Computed values

1. α-germanium(II) telluride (space group R3m), -1% (0001) biaxial strain: PET-OMAD-S (machine-learned potential) mean atomic volume 25.9 Å3/atom; vs observed: unstrained GeTe (Fm-3m): volume 27.16 Å³/atom (diffraction)